DFT results

Task: estimate the G₀W₀@r²SCAN, plus r²SCAN's shift by spin-orbit coupling result for ZrSiO4 in #141 (at the r2SCAN geometry).
Answer: computed electronic band gap 7.30 eV
Experimentally, it has a band gap of 7.1 eV (estimate from synchrotron-excited luminescence spectra).

Q: What does HSEsol give for foordite (SnNb2O6)?
A: The computed electronic band gap is 2.49 eV.
When it is measured, the optical gap is 2.3 eV (powder, diffuse reflectance).

Q: What does PBE0 give for rhombohedral perovskite PrAlO3 (remark: 4f levels left out)?
A: The computed electronic band gap is 6.28 eV.

Q: What does LAK give for trigonal Cs3Sb2Cl9 in #150 (structure relaxed with r2SCAN+rVV10)?
A: The computed electronic band gap is 2.64 eV.
Experiment gives Cs3Sb2Cl9 (P321) an optical gap of 2.86 eV (single crystal, 295 K, UV-vis absorption edge).

Task: estimate the r²SCAN+rVV10 result for AlV4S8 in #216.
Answer: computed electronic band gap 0.00 eV

Task: estimate the r²SCAN+D3 result for monoclinic KClO3.
Answer: computed electronic band gap 5.92 eV
In experiments on it, the band gap is 8.0 eV (reflection and photoemission yield spectra).

Task: estimate the BEEF-vdW result for cubic Mg2Sn.
Answer: computed electronic band gap 0.00 eV
Experimentally, Mg2Sn (Fm-3m) has a band gap of 0.21 eV (antifluorite, 298 K).

Q: What does PBE0 give for monoclinic InTaO4?
A: The computed electronic band gap is 6.10 eV.

Task: estimate the optB86b-vdW result for FeI2 in P-3m1.
Answer: computed electronic band gap 0.00 eV

Q: What does r²SCAN0 give for Na2Te in #225 (structure relaxed with r2SCAN+rVV10)?
A: The computed electronic band gap is 3.89 eV.

Task: estimate the HSE06+D3 result for Bi2I4O13 in P212121.
Answer: computed electronic band gap 4.46 eV

Task: estimate the DFT (LDA) result for monoclinic CuO.
Answer: computed electronic band gap 0.00 eV

Task: estimate the PBEsol+DMFT at 600 K with a fixed double counting, paramagnetic result for cubic GaV4S8 (at the r2SCAN geometry).
Answer: computed electronic band gap 0.00 eV
Experiment gives it a band gap of 0.2 eV (single crystal, 300 K, extrapolation of the optical conductivity edge).

Task: estimate the MS2 result for zircon-type ScPO4.
Answer: computed electronic band gap 5.17 eV
In experiments on ScPO4 (I41/amd), the band gap is 7.2 eV.

Task: estimate the G₀W₀@r²SCAN, plus r²SCAN's shift by spin-orbit coupling result for BaLa2In2S7 in Pbam (on the r2SCAN structure).
Answer: computed electronic band gap 2.59 eV

Q: What does G₀W₀@r²SCAN, plus r²SCAN's shift by spin-orbit coupling give for rock-salt BaTe in #225 (structure relaxed with r2SCAN+rVV10)?
A: The computed electronic band gap is 2.76 eV.